Computed values

[HISS] Mo2N [R-3m], under 8 GPa: volume = 11 Å³ per atom; vs lab value: Mo2N (I41/amd) at ambient pressure: volume = 11.76 Å³/atom (diffraction)